Simulation summary

Compound	Space group	experiment	Method	V/N [Å³/atom]
Mg3Zn2Ga4	C2/m, no. 12	-	r2SCAN meta-GGA	17.9
palladium diarsenide	Pnnm, no. 58	PdAs2 (Pa-3): volume = 17.81 Å³/atom (diffraction)	r2SCAN meta-GGA	18.8
Ba2In4Ga3Sn	P-4m2	-	r2SCAN meta-GGA	27.6
PmInSnBr6	P-31c, no. 163	-	r²SCAN+rVV10	36.9
Rb2CaCoCl6	R-3m, no. 166	-	r²SCAN+U+rVV10	26.6
Ca3Au2Si4	C2/m, no. 12	-	r2SCAN meta-GGA	21.6
La3Ir4Sn13	Pm-3n, no. 223	-	r2SCAN meta-GGA	23.7
CaTh(BO3)2	R-3, no. 148	-	r2SCAN meta-GGA	12.8
KBe2InF8	C2/m, no. 12	-	r2SCAN meta-GGA	14.3
Ca12Zn5In	Immm, no. 71	-	r2SCAN meta-GGA	31.0
LaCuAu2	C2/c, no. 15	-	r2SCAN meta-GGA	20.8
RbAlMo2O8	P-3m1	-	r2SCAN meta-GGA	16.7
RbS2IO8	C2/m, no. 12	-	r2SCAN meta-GGA	18.0
Cs3Ag3Ta2S8	C2	-	r²SCAN+rVV10	29.5
KP5	Pmc21, no. 26	-	r²SCAN+rVV10	23.9
SrLaSi4N7	P63mc, no. 186	-	r2SCAN meta-GGA	12.6
Y3Ni2IrIn3	P-62m, no. 189	-	r2SCAN meta-GGA	20.7
Sc2TiSe4	C2/m	-	r2SCAN meta-GGA	22.6
VRu3Si	Cmcm, no. 63	-	r2SCAN meta-GGA	13.1
AgFe(SeO3)2	Pna21, no. 33	volume = 13.95 Å³/atom (diffraction)	r²SCAN+U	14.1
LaPdP	P63/mmc, no. 194	-	r2SCAN meta-GGA	21.1
DyFe6Sn6	Cmcm, no. 63	DyFe6Sn6 (Cmmm): volume = 17.04 Å³/atom (diffraction)	r2SCAN meta-GGA	17.5
C19H13CoNO5	C2/c, no. 15	-	r²SCAN+rVV10	9.3
TiRh3Ge2	P63/mmc, no. 194	-	r2SCAN meta-GGA	14.5